Simulation summary

Q: What does HISS give for a (100) film of Rb3NiO2 (about 9 Å thick, with K for the outermost Rb)?
A: The largest spin moment on one atom is 0.935 μB.

Q: What does TM give for the (111) surface of Co (Fm-3m) (6.0 Å film) (remark: doubtful: it includes the strain energy of another functional's geometry)?
A: The surface energy is 2.79 J/m2.
In the lab, Co (Fm-3m) shows a mean surface energy of 2.282 J/m² (high temperature, near melting point).

Task: estimate the PBEsol+D3(BJ) result for a neutral gallium antisite on the indium site in InGa4BP6 (P3m1, no. 156) (48-atom supercell, elemental reference states) (remark: doubtful: it includes the strain energy of another functional's geometry).
Answer: formation energy -0.65 eV

Task: estimate the DFT-r2SCAN result for V4Co3Ru (Im-3m, no. 229).
Answer: density of states within about 0.4 eV of the Fermi level 0.751 states/eV per atom, spin polarisation near the Fermi level 65.38 % and largest spin moment on one atom 1.529 μB

Q: What does DFT-PBEsol give for NiZnAs (P4/nmm, no. 129)?
A: The volume is 14.1 Å³/atom.

Task: estimate the DFT-PBEsol result for the SrCaAg (1 1 0) surface (C2/m, no. 12) (d_slab = 12.1 Å).
Answer: density of states within about 0.2 eV of the Fermi level 0.779 states/eV per atom

Task: estimate the DFT-PBEsol result for the (010) surface of La3Ru2Cu4 (C2/m) (6.3 Å film).
Answer: density of states within about 0.2 eV of the Fermi level 0.619 states/eV per atom

Q: What does SCAN+rVV10 give for Y2VO5 (C2/c, no. 15)?
A: The calculated widest gap near the Fermi level is 2.626 eV and the calculated gap between filled and empty levels is 0.780 eV.

Q: What does HISS give for the (001) surface of NpS (Fm-3m) (8.1 Å film)?
A: The calculated band gap is 0.00 eV.

Q: What does DFT-r2SCAN give for magnesium orthogermanate (Pnma, no. 62)?
A: The volume is 10.8 Å³/atom.
Experiment gives Mg2GeO4 (Fd-3m) a volume of 10.01 Å³/atom (diffraction).

Task: estimate the vdW-DF-cx result for the ordered AlP0.4As0.6 (1 0 0) surface (C2, no. 5) (d_slab = 4.4 Å) (remark: doubtful: it includes the strain energy of another functional's geometry).
Answer: surface energy 1.58 J/m2

Task: estimate the MACE-MPA-0 (machine-learned potential) result for the neutral selenium vacancy (3-fold site) in Chevrel-phase Mo6BiSe8 (30-atom supercell, elemental reference states).
Answer: formation energy 2.40 eV

Task: estimate the DFT-PBEsol result for the (100) surface of NaAg2AsO4 (I-42m) (4.9 Å film).
Answer: ionization energy 4.81 eV

Q: What does rVV10 give for VSnSe4 (P-1, no. 2)?
A: The volume is 24.1 Å³/atom.

Q: What does DFT-r2SCAN give for an indium dopant on a tin site in HgSnAs2 (I-42d, no. 122) (1 in every 8 substituted)?
A: The lattice constant a is 6.117 Å, the lattice constant c is 12.17 Å, the mean distance from the doped site to its 4 nearest neighbours is 2.638 Å and the change in volume per atom is -0.233 %.

Q: What does DD-RSH-CAM give for the neutral sodium vacancy (9-fold site) in Na4CdAs2 (R-3m, no. 166) (28 atoms/cell) (remark: doubtful: differences from other cells or methods may come from unequal k-meshes, smearings or other settings)?
A: The calculated widest gap near the Fermi level is 0.661 eV, the net spin moment of the cell is 1 μB and the largest spin moment on one atom is 0.143 μB.

Q: What does PET-OMat-S (machine-learned potential) give for La3NiCu3 (C2/m)?
A: The bulk modulus is 55 GPa.

Q: What does DFT-r2SCAN give for the AuCu2Zn (1 0 0) surface (I4/mmm, no. 139) (d_slab = 7.5 Å) (remark: doubtful: the k-mesh, or the interpolation on it, may be too coarse)?
A: The density of states within about 0.2 eV of the Fermi level is 0.303 states/eV per atom.

Task: estimate the GW (G0W0@r²SCAN) result for the copper indium sulfide (11-20) surface (R3m, no. 160) (d_slab = 3.9 Å).
Answer: calculated band gap 3.18 eV
Measurements on bulk CuInS2 (I-42d) find a band gap of 1.53 eV (bulk).

Q: What does DFT-PBEsol give for a fluorine dopant on a chlorine site in a sheet of OsO2Cl2 (1 in every 8 substituted)?
A: The density of states within about 0.4 eV of the Fermi level is 0.684 states/eV per atom and the spin polarisation near the Fermi level is -0.22 %.

Q: What does rev-vdW-DF2 give for SnWS3Se (C2/m, no. 12)?
A: The density of states within about 0.4 eV of the Fermi level is 0.435 states/eV per atom.

Q: What does DFT-HSE06 give for Co2Au10InSn3 (Cm, no. 8) (remark: doubtful: it includes the strain energy of another functional's geometry)?
A: The formation energy is -0.05 eV/atom.

Q: What does DFT-PBEsol give for barium thioaluminate (Cccm, no. 66)?
A: The mean electron effective mass is 0.73 m_e.

Q: What does DFT-r2SCAN give for CaZn2Al2 (I4/mmm, no. 139)?
A: The lattice constant a is 4.115 Å, the lattice constant c is 11.22 Å, the density is 3.931 g/cm³, the mean distance to the nearest neighbour is 2.651 Å and the mean distance from Al to its 8 nearest neighbours is 2.751 Å.
Measurements on it find a = 4.127, c = 11.671 Å.